PBE run on orthorhombic CSiZr2 in Pmm2 finished: volume = 16.7 A^3/atom
CHGNet 0.3.0+D3(BJ) (machine-learned potential) run on rhombohedral Al3As6Ga4P in R3m, under an applied pressure of 1.5 GPa finished: volume = 21.7 A^3/atom
PBE run on monoclinic CO8Si2Sn in C2, -0.75% equibiaxial strain in (001) finished: distance from silicon to the furthest atom in its first coordination sphere = 1.655 angstrom, lattice strain Δd/d_0 of the (001) planes = 0.424 %
MACE-MPA-0 (machine-learned potential) run on tetragonal NbO6RuSr2 in I4/m, +1.5% equibiaxial strain in (001) finished: energy difference ΔE with respect to the unstrained lattice = 3.882 meV per atom, mean biaxial stress (tension positive) = 3.129 GPa
PW91 run on monoclinic Co2Fe2NiPd3 in P2/m, (001) in-plane biaxial strain of +1.6%, no out-of-plane cell relaxation finished: average DOS within approximately ±0.2 eV of the Fermi level = 0.934 states/eV per atom, spin polarization around the Fermi energy = -69.97 %, highest spin magnetic moment among all atomic sites = 3.099 μ_B, energy difference ΔE with respect to the unstrained lattice = 8.949 meV per atom, mean biaxial stress (tension positive) = 6.532 GPa
LDA run on SrCuOS in Pmmm finished: average v_F = 5.042 10⁵ m/s
PBEsol run on trigonal CN3Nb2Ta2 in P3m1 finished: calculated energy band gap = 0.00 eV
PBE+D3(BJ) run on trigonal NbSSe7W3 in P3m1 finished: unit-cell parameter a = 3.297 angstrom, c-axis lattice parameter = 25.27 angstrom, density ρ = 8.584 g/cm³, avg. NN distance r_NN = 2.529 angstrom, shortest W–neighbor distance in the first coordination shell = 2.430 angstrom, distance from tungsten to the furthest atom in its first coordination sphere = 2.547 angstrom
RPBE run on cubic CoMn2O4 in Fd-3m (remark: not the ground state; doubtful: it includes the strain energy of another functional's geometry) finished: formation energy from the elements = -1.22 eV atom⁻¹
PET-OMAD-S (machine-learned potential) run on MoSSe, sheet, +1% biaxial strain in its plane (remark: without LO-TO splitting) finished: highest phonon wavenumber at q = 0 (without LO–TO splitting) = 427 cm^-1
r²SCAN run on CdSc2SnO6 in P-6m2, at 9 GPa finished: volume = 12.4 A^3/atom
PBE run on zinc-blende SiGe in F-43m finished: G_Hill = 56.21 GPa, VRH-averaged elastic modulus E = 134.4 GPa, Poisson's ratio (Hill) = 0.196, Vickers hardness (empirical model) = 8.488 GPa, longitudinal wave velocity of the polycrystalline aggregate = 6.266 km/s
PBE0@PBE run on phenacite-type Ge3N4, -1% equibiaxial strain in (0001) finished: calculated E_g (direct) = 4.101 eV
PBEsol run on rhombohedral GeMg2O6Sn in R3 finished: density ρ = 5.373 g/cm³, avg. NN distance r_NN = 1.958 angstrom, unit-cell parameter a = 5.136 angstrom, c-axis lattice parameter = 13.63 angstrom, average distance from the Mg site to its 3 nearest neighbors = 2.032 angstrom
PBEsol run on S2Sb2SnTe2, freestanding sheet, biaxially strained in plane by +0.5% finished: avg. NN distance r_NN = 2.861 angstrom, geometric thickness (center to center of the outermost atoms) = 9.975 angstrom, shortest Te–neighbor distance in the first coordination shell = 2.910 angstrom, distance from tellurium to the furthest atom in its first coordination sphere = 2.956 angstrom
PET-MAD-S 1.6 (machine-learned potential) run on rhombohedral InNPTl in R3m finished: volume = 21.1 A^3/atom
PBE+D3(BJ) run on WMo3S8 in P-6m2, -0.75% uniaxial strain along [11-20] finished: m_h* (harmonic average over directions) = 0.733 m_0, energy difference ΔE with respect to the unstrained lattice = 0.769 meV per atom, uniaxial stress σ (positive in tension) = -1.725 GPa
PBE+D3(BJ) run on monoclinic B5GaN3Sb3 in C2, under an applied pressure of 1.5 GPa finished: m_h* (harmonic average over directions) = 0.184 m_0
PBE run on TaSi5C5Sn in P3, -1.5% uniaxial strain along [11-20] finished: volume = 12.4 A^3/atom
TPSS run on orthorhombic CdMg2O6W in Imm2 (remark: doubtful: it includes the strain energy of another functional's geometry) finished: formation energy from the elements = -1.98 eV atom⁻¹
PBEsol run on CoZr3Ni2Si3 in P3m1, -3% biaxial strain in the (0001) plane finished: average DOS within approximately ±0.2 eV of the Fermi level = 0.507 states/eV per atom
PET-MAD-S 1.6+D3(BJ) (machine-learned potential) run on wurtzite InN (remark: without LO-TO splitting) finished: highest phonon wavenumber at q = 0 (without LO–TO splitting) = 578 cm^-1 [experiment: InN (F-43m): highest zone-centre phonon 457 cm⁻¹ (film, Raman scattering)]
PBE run on BaMgF2Br2 in Cm (remark: doubtful) finished: m_h* (harmonic average over directions) = 1.188 m_0
PBEsol run on monoclinic CuH2NaO2 in C2 finished: conduction-band effective mass = 1.11 m_0
MACE-MPA-0 (machine-learned potential) run on Sn4CGe3 in Amm2 finished: formation energy from the elements = 0.29 eV atom⁻¹
vdW-DF run on InB7N8 in Imm2 finished: m_h* (harmonic average over directions) = 0.841 m_0
PBEsol run on Ru3Co in Pmm2 finished: volume = 12.6 A^3/atom
PBE run on Ti3AlC2 in P63/mmc, +3% uniaxial strain along [11-20] finished: calculated energy band gap = 0.00 eV [experiment: unstrained Ti3AlC2 (MAX phase, P63/mmc): band gap 0 eV (a metal, no gap)]
r²SCAN run on wurtzite BrLi finished: volume = 25.3 A^3/atom [experiment: BrLi (Fm-3m): volume 20.81 Å³/atom (diffraction)]
LDA run on trigonal Co3Ge4Ni4 in P3m1, -1% equibiaxial strain in (11-20) finished: average DOS within approximately ±0.4 eV of the Fermi level = 0.829 states/eV per atom
SevenNet-l3i5 (machine-learned potential) run on RhCoAu2 in C2/m finished: volume = 15.6 A^3/atom
CHGNet 0.3.0+D3(BJ) (machine-learned potential) run on cubic RbCdF3 in Pm-3m finished: volume = 17.9 A^3/atom